Pt6Cu2Zn (Fmmm) | HSE06 | theoretical band gap E$_g$ 0.00 eV
O5 Ta1 V1 (Pmc2$_1$) | LAK | conduction-band effective mass 1.89 m0
Ag1 Ca2 Ni4 Sb3 (P-4m2) | PBEsol | E$_f$ -0.47 eV per atom
C5 Ge7 Sn4 (Pm) | HSE06 (remark: doubtful: it includes the strain energy of another functional's geometry) | E$_f$ 0.62 eV per atom
Cu6GeO8 (Fm-3m), at 6 GPa | MACE-MPA-0 (machine-learned potential) | average volume per atom 12.3 A^3/atom
As1 Ba4 O8 Y1 (Cmmm) | SevenNet-0 (machine-learned potential) | average volume per atom 16.8 A^3/atom
Ir4 S3 Sb4 Te1 (R3) | MACE-MPA-0+D3(BJ) (machine-learned potential) | E$_f$ -0.53 eV per atom
Pd2 Se3 (R-3m), at the lattice parameters of Pd$_2$Te$_3$ | rVV10 | density of states N(E) averaged over approximately E$_F$ ± 0.2 eV 0.725 states/eV per atom | C11 23.82 GPa | C12 -2.52 GPa | C13 -20.72 GPa | C33 -19.64 GPa | C44 0.58 GPa
C$_{30}$H$_{32}$N$_2$O$_2$ (P-1), at a pressure of 3 GPa | r2SCAN+D3(BJ) | average volume per atom 7.3 A^3/atom; vs lab value: C30H32N2O2 (P-1) at ambient pressure: volume = 9.14 Å³/atom (293 K, diffraction)
Ca1 La5 S8 (I-4) | LDA | density of states N(E) averaged over approximately E$_F$ ± 0.4 eV 0.568 states/eV per atom
Mo8 Ru1 (I4/mmm) | SevenNet-0 (machine-learned potential) | average volume per atom 15.7 A^3/atom
Ge4 Ni6 Pt1 (P3m1) | SCAN+rVV10 (remark: doubtful: it includes the strain energy of another functional's geometry) | E$_f$ -0.28 eV per atom